- HgAt2 (P42/nmc): HSE06+D3 lowest Γ-point phonon frequency excluding acoustic modes (imaginary reported as negative) 13.67 cm⁻¹
- monoclinic CdMg₂TeSe₂ (P2₁): mTASK orientationally averaged effective hole mass (harmonic average) 0.678 m_e
- MoP (P-6m2): r2SCAN+rVV10 mean atomic volume 14.4 Å³/atom; vs observed: volume 14.35 Å³/atom (diffraction)
- RbZnP (P4/nmm): optPBE-vdW (remark: doubtful: the gap is so narrow that the bands may be crossed or inverted) computed bandgap 0.13 eV